crystal, space group, case, experiment, functional, result
Li₂SiO₃, P3₁, -, -, HSE, "theoretical smallest direct band-gap energy E_g,dir 7.26 eV"
LiCoO₂, P-1, -, LiCoO2 (R-3m): volume = 8.06 Å³/atom (diffraction), r²SCAN, V/N 8 A^3/atom
CoGaAl₂, P4₂/mnm, -, -, GGA-PBE, crystallographic density D_x 4.90 g/cm^3; energy relative to competing phases 9 meV per atom; E_coh 3.99 eV per atom; density of states at the Fermi level 0.23 per eV per atom
BaMg₂FeH₈, P-3m1, -, -, r²SCAN, crystallographic density D_x 3.37 g/cm^3; energy relative to competing phases -28 meV per atom; E_coh 2.84 eV per atom
SrAl₂Se₄, I422, -, -, HSEsol, net magnetic moment μ 0.0 μB/atom
GdB₂, C2/m, -, "GdB2 (AlB2 type, P6/mmm): density = 7.96 g/cm³ (calculated from lattice constants)", r²SCAN, crystallographic density D_x 7.62 g/cm^3; energy relative to competing phases 112 meV per atom; E_coh 5.94 eV per atom; density of states at the Fermi level 0.34 per eV per atom
HgIn₂S₄, Fd-3m, -, -, r²SCAN, shear modulus 23 GPa; Young's modulus (Y) 62 GPa
Li₂CO₃, C222₁, start: r²SCAN, "Li2CO3 (C2/c): optical gap = 7.5 eV (roughly, between 7.1 and 7.6 eV by the onset's assumed shape, at 295 K, by reflection electron energy loss spectroscopy)", G₀W₀@r2SCAN, minimum direct gap from r²SCAN-based G₀W₀ 9.86 eV; direct QP gap minus fundamental QP gap (G_0W_0 from r2SCAN) 0.45 eV
Cs₂NaPd₃Tl₄, R3m, -, -, r²SCAN, crystallographic density D_x 7.50 g/cm^3; E_coh 2.51 eV per atom; density of states at the Fermi level 0.88 per eV per atom
LiSnF₃, R3m, compare: mixture, -, DFT-LDA, band gap calculated within the local density approximation 3.47 eV
BaNi₂V₂O₈, R-3, -, "ordered moment = 1.55 μB (for Ni, 8 K, neutron powder diffraction)", r²SCAN, largest atomic magnetic moment 1.60 μ_B; magnetisation μ_0M 0.00 T; energy of the lowest non-ferromagnetic order relative to the ferromagnetic state -45 meV per magnetic atom
Fe₂NiPd₄Au, P4/mmm, -, -, r²SCAN, heat of formation -0.1 eV per atom
CaCu₃P₂, P-3m1, -, -, "a learned potential, which relaxed it where DFT didn't", MLIP equilibrium volume V_0 15.28 A^3/atom; energy of formation from structural optimisation using only a machine-learning force field -0.442 eV per atom; energy above the convex hull after relaxation with a machine-learned potential alone 102 meV per atom
KTP-type RbGeO(PO₄), -, -, -, r²SCAN, heat of formation -2.2 eV per atom
rutile MnF₂, P4₂/mnm, -, "Curie-Weiss temperature = -97 K (fitted from 200 to 300 K, from the magnetic susceptibility)", r2SCAN+U fit to orders, magnon band width W_mag (fit to spin configurations) 9 meV; θ_CW (fit to energies of magnetic configurations) -65 K; spin-wave velocity v_sw from exchange constants fitted to different magnetic orders 2.6 km s⁻¹; T_N^MF (total-energy mapping) 77 K
V2SiO5, Fddd, -, -, r2SCAN+U, largest atomic magnetic moment 1.48 μ_B; magnetisation μ_0M 0.00 T; energy of the lowest non-ferromagnetic order relative to the ferromagnetic state -101 meV per magnetic atom